Computed values

* cubic CI3LiN2Sr2 (#227): r2SCAN meta-GGA mean atomic volume 25 Å³ per atom; vs observed: volume 24.54 Å³/atom (293 K, diffraction)
* Cr3AlC (Pm-3m): r2SCAN meta-GGA magnetic moment on the chromium atom 1.98 μ_B, magnetic moment on the aluminum atom -0.18 μ_B, magnetic moment on the carbon atom -0.22 μ_B